Crystal; Space group; Case; Method; Remark; V/N [Å³/atom]; experiment
CuZr; Pm-3m; -; r²SCAN; -; 17.2; -
Na3AuTe2; I4_132; +3.6% uniaxial strain along [111]; HSE06; -; 31.4; -
Ru2NiAl2; I4mm; +1.2% uniaxial strain along [001]; PET-OMat-S (machine-learned potential); -; 13.1; -
TiPt3; Pmmn; -; r²SCAN; -; 15.2; TiPt3 (P-3m1): volume = 14.61 Å³/atom (diffraction)
FePt6Au; P4/mmm; -; EAM (force field); -; 14.7; -
Ta2Ru; C2/m; +2.4% uniaxial strain along [100]; HSE06; -; 16.7; -
C18H10F2N2O4; P2_1/c; -; rVV10; -; 9.7; volume = 10.41 Å³/atom (293 K, diffraction)
CoPtNiSi6; P3m1; -; MACE-MPA-0 (machine-learned potential); -; 14.2; -
Zr3Ta4C7; R3m; -; MACE-MPA-0 (machine-learned potential); -; 11.9; -
TiCoRhSi; Cmmm; +1% biaxial strain in the (001) plane; PBEsol; -; 12.6; -
Si4CSn2Ge; P1; -; PET-OMAD-S (machine-learned potential); doubtful: it relaxed to a cell whose proportions differ from the given one's by over 8%; 19.5; -
Ti2P2O9; P2_1/c; +0.8% uniaxial strain along [010]; PBEsol; -; 15.6; unstrained Ti2P2O9 (P-1): volume = 14.88 Å³/atom (diffraction)
SiO2; P6_322; -0.8% uniaxial strain along [0001]; r²SCAN; -; 15.7; unstrained SiO2 (P3221): volume = 12.56 Å³/atom (diffraction)
Ag3InGa2Se6; C2/m; -; PET-MAD-S 1.6 (machine-learned potential); -; 21.0; -
Pt2SiSn; Fdd2; -; SOGGA; -; 17.3; -
Fe3B; Pnma; +0.5% uniaxial strain along [001]; HSE06; doubtful; 10.3; -
Co2Ni3Pt5Cu6; P1; P1 order with 59% unlike pairs; r²SCAN; -; 12.7; -
NiAs-type BaO; P63/mmc; -1% biaxial strain in the (10-10) plane; HSE06; -; 20.2; -
Ti6CrSb2; Amm2; -; PET-OMat-S (machine-learned potential); -; 17.7; -
Ge3Si; P2_1/m; -; GFN1-xTB (tight binding); -; 23.7; -
La2Au3Al4Ge; P-4m2; -; HSE06; -; 20.7; -
Hf2VWNi2Si6; Cm; -; PBEsol; -; 14.3; -
ScAgCr2O8; I-4m2; -; HSE06; -; 12.5; -
MgBeSi2As4; I-4; -3% biaxial strain in the (001) plane; MACE-MPA-0 (machine-learned potential); -; 21.2; -